DFT results

Crystal & Space group & System & Functional & Remark & Result & experimental value \\
\hline
wakefieldite (YVO4) & - & - & r2SCAN & - & lattice parameter a 7.130 angstrom; c-axis lattice parameter 6.296 angstrom; D_calc 4.229 g/cm³; average nearest-neighbor distance 1.810 angstrom; avg. distance from Y to its 8 NNs 2.370 angstrom & a = 7.123, c = 6.291 Å (zircon), density 4.23 g/cm³ (single crystal, 300 K) \\
TiV2S4Se2 & P-3m1 & - & PBEsol+DMFT & - & largest long-lived d-shell local moment in the paramagnetic state 0.673 μB; largest instantaneous d-electron local moment 1.921 μB; m*/m_band 1.619 & - \\
HfTiRu2 & Fm-3m & - & HSE06 & - & lowest q = 0 optical phonon frequency ν_opt (minus sign if imaginary) 182.0 cm^-1 & - \\
TiNiIn & P63/mmc & - & r2SCAN & - & room-temperature resistivity 38.1 uOhm cm & - \\
Sn4PbSe5 & I4/m & - & PBEsol & - & volume 26.8 Å^3/atom & - \\
Ca2YAuO6 & Fm-3m & - & DD-r2SCANH & - & computed VBM–CBM gap 4.26 eV & - \\
GeBi2Te4 & R-3m & - & GFN1-xTB (tight binding) & without LO-TO splitting & highest phonon wavenumber at q = 0 (without LO–TO splitting) 180 cm^-1 & highest zone-centre phonon 159.8 cm⁻¹ (single crystal, 4 K, Raman scattering) \\
BeCd2O3 & Imm2 & (001) plane strained biaxially by -2.4% & r2SCAN & - & ΔE vs. the undeformed cell 5.376 meV per atom; avg. in-plane stress (+ = tension) -3.003 GPa & - \\